According to DFT (r2SCAN), the (11-23) Al3AuHf2 surface (space group R-3m) has a surface energy of 1.9 J/m².
According to r2SCAN+rVV10, the (130) CuIn2Sc surface (space group Cmcm) has a surface energy of 1.1 J/m².
At the DFT-PBEsol level, HgSnBi2 (space group Pmmn) shows a density of 10.72 g/cm³, an energy above competing phases of 39 meV/atom and a states at Fermi level of 0.46 per eV per atom.
At the DFT (r2SCAN) level, interstitial Co (Co_i) in Hf3N4Sc (space group Pm-3m) shows a binding energy of one added Co atom of -6.31 eV, a volume that one added Co atom takes up of 15.7 Å³ and a change of the cell's net moment with one Co atom added of 0.00 μB.
According to DFT (r2SCAN), the (110) surface of Fe3Al (space group Fm-3m) has an adsorption energy of O by r2SCAN of -1.18 eV, an adsorption energy of N by r2SCAN of -1.03 eV and an adsorption energy of N less that of O by r2SCAN of 0.146 eV.
At the DFT (r2SCAN) level, C3N3RhSr3 (space group P6_3/m) shows a formation energy of -0.7 eV per atom.
At the HSE06+D3 level, CdZn4S5 (space group P3m1) shows a calculated band gap of 2.7 eV. Experimentally, CdZn4S5 (alloy, F-43m) has a band gap of 3.25 eV (film, 190 nm, optical absorption).
At the hybrid DFT (HSE06) level, Cu3Nb2O8 (space group P-1) shows a volume of 12 Å³ per atom.
According to DFT (r2SCAN), rocksalt CsF has a volume of 27 Å³ per atom. Measurements on it find a volume of 27.11 Å³/atom (diffraction).
At the DFT (r2SCAN) level, Bi2NiO6 (space group P4_2/mnm) (remark: with most of the surface rearranged) shows an elongation of the equilibrium shape of 1.07, a flatness of the equilibrium shape of 1, a share of the equilibrium shape on its main form of face of 28 %, a mean surface energy of the equilibrium shape of 0.88 J/m², a formation energy of a 5 nm particle of -0.887 eV per atom and a sphericity of the equilibrium shape of 0.927.
According to DFT (r2SCAN), the (221) surface of Nb6InBi (space group Pm-3) has a work function of 3.8 eV.
According to DFT (r2SCAN), Sc2ZrN3 (space group Immm) has a volume of 12 Å³ per atom.
At the DFT (r2SCAN) level, the (0001) 211 MAX phase AlCTa2 surface (remark: on the Al side of (0001), nearest to Al) shows a barrier to splitting adsorbed H2O in r2SCAN of 0.32 eV and a transition-state energy for splitting H2O in r2SCAN of -0.541 eV.
At the hybrid DFT (HSE06) level, GaO40Sc15Sr16 (space group Cm) shows a calculated least direct gap of 5.52 eV and a calculated band gap with spin-orbit coupling of 5.40 eV.
According to DFT (r2SCAN), the (111) Au2Bi2Ca3 surface (space group Cmmm) has a surface energy of 0.6 J/m².
According to DFT (r2SCAN), N4ScZr4 (space group C2/m) has a shear modulus of 123 GPa and a Young's modulus of 307 GPa.
According to hybrid DFT (HSE06), ordered Hf0.5Ti0.5O2 (space group P2_12_12) has an electronic permittivity of 5.00, a lowest optical vibration at Γ of 89 cm⁻¹ and a highest vibration at Γ, with the longitudinal shift of 812 cm⁻¹.
According to HSE06 with spin-orbit coupling, BiScS3 (space group Pnma) has an excess of the least direct gap over the band gap by HSE06 with spin-orbit coupling of 0.07 eV and a narrowing of HSE06's band gap by spin-orbit coupling of 0.37 eV.
According to DFT (r2SCAN), CaCd2 (space group Imma) has a shear modulus of 17 GPa and a Young's modulus of 44 GPa.
According to hybrid DFT (HSE06), LiCr3O8 (space group C2/m) has a formation energy of -1.7 eV per atom.
At the DFT (r2SCAN) level, BaGe (space group Cmcm) shows a density of 5.27 g/cm³, an energy above competing phases of -30 meV/atom, a cohesive energy of 3.68 eV/atom and a states at Fermi level of 0.23 per eV per atom.
At the r2SCAN+U level, MoO48Sc11W12 (space group P2/m) (remark: the magnetic order is undecided) shows a largest atomic moment of 1.72 μB, a magnetisation of 0.21 T and a lead of parallel spins over the best other order of 0.0 meV per magnetic atom.
At the DFT (r2SCAN) level, FeGa3 (space group P42/mnm) shows a bulk modulus of 118 GPa.
According to the RPA on formation and cohesion (on r2SCAN's orbitals), ordered TiGe0.25Si0.75 (space group P2_1/m) has a cohesive energy by the RPA of 5.12 eV per atom.
At the r2SCAN+U level, CrFO4S (space group C2/c) shows a net magnetic moment of 0.0 μB per atom.
At the r2SCAN+rVV10 level, chalcopyrite ZnGeP2 (space group I-42d) shows a density of 4.21 g/cm³, an energy above competing phases of -44 meV/atom and a cohesive energy of 3.49 eV/atom. As measured, it has a density of 4.12 g/cm³ (single crystal).
At the r2SCAN+rVV10 level, Sc11Ni4Cu9 (space group P4/mmm) shows a bulk modulus of 109 GPa.
According to hybrid DFT (HSE06), Ba3O8Ti3 (space group C2/m) has a calculated band gap of 0.7 eV.
According to the study of adsorption in BEEF-vdW (on RPBE's structures), the (110) CdRh2Sc surface (space group Fm-3m) has a spread of the adsorption energy of O over BEEF-vdW's ensemble of 0.28 eV.
According to HSE06, as a correction to r2SCAN+rVV10, the (010) MgTe3Zn2 surface (space group Cc) has an ionisation energy by HSE06 of 5.89 eV and an electron affinity by HSE06 of 3.30 eV.
According to RPA, on RPBE's structures, the (100) rocksalt CNb surface (space group Fm-3m) (sites: 2) has an adsorption energy of CO in the RPA of -0.55 eV.
According to hybrid DFT (HSE06), Ga2O6Sr3 (space group I4/mmm) has a calculated least direct gap of 3.59 eV, a calculated band gap with spin-orbit coupling of 2.86 eV, a density of 5.54 g/cm³ and an energy above competing phases of 40 meV/atom.